cubic NbMn$_{2}$Al in Fm$\bar{3}$m, No. 225, +1% (001) biaxial strain | LDA | density of states within about 0.2 eV of the Fermi energy: 0.851 states/eV per atom | mean Fermi velocity ⟨v$_{F}$⟩: 2.210 10⁵ m/s | spin polarization ratio near the Fermi energy: -85.11 % | maximum site-projected spin moment: 1.102 μ_B
MgPtAgGa in F-43m, at 2 GPa | PBEsol | density of states within about 0.2 eV of the Fermi energy: 0.307 states/eV per atom | mean Fermi velocity ⟨v$_{F}$⟩: 10.52 10⁵ m/s
matlockite-type SrFCl | HSE06@PBE | theoretical bandgap: 7.33 eV
cubic Zr$_{3}$VC$_{4}$ in Pm$\bar{3}$m, No. 221, (110)-plane biaxial strain: +2%, cell clamped out of plane | LDA | density of states within about 0.2 eV of the Fermi energy: 0.352 states/eV per atom | elastic strain energy: 17.84 meV atom⁻¹ | average in-plane stress (tensile positive): 11.75 GPa
ZrReS2Te2 in P-6m2, at 1 GPa | rev-vdW-DF2 | lattice parameter along the a axis: 3.374 Å | lattice parameter c: 13.45 Å | density: 7.473 g cm⁻³ | mean nearest-neighbor separation: 2.678 Å
rhombohedral LiBiO$_{3}$ in R$\bar{3}$, No. 148 | r2SCAN | direction-averaged hole mass m$_{h}$ (harmonic mean): 2.808 m_e
monoclinic AgCrZrTe$_{4}$ in P2/m, No. 10 | SevenNet-l3i5 (machine-learned potential) | wavenumber of the lowest-lying optical phonon at the Brillouin zone centre (negative if imaginary): 25.17 cm⁻¹
orthorhombic Sb$_{2}$Se$_{3}$ in Immm, No. 71 | PBEsol | volume: 25.0 Å³ per atom; vs experiment: Sb2Se3 (Pnma): volume 27.09 Å³/atom (diffraction)